DFT results

When ZnCo2O4 (zinc cobaltite) (space group I41/amd) is calculated with r2SCAN0, the calculated largest gap near EF is 5.245 eV and the calculated ε(lowest unoccupied) − ε(highest occupied) is 5.245 eV. In the lab, ZnCo2O4 (Fd-3m) shows an optical gap of 2.26 eV (film, optical transmission).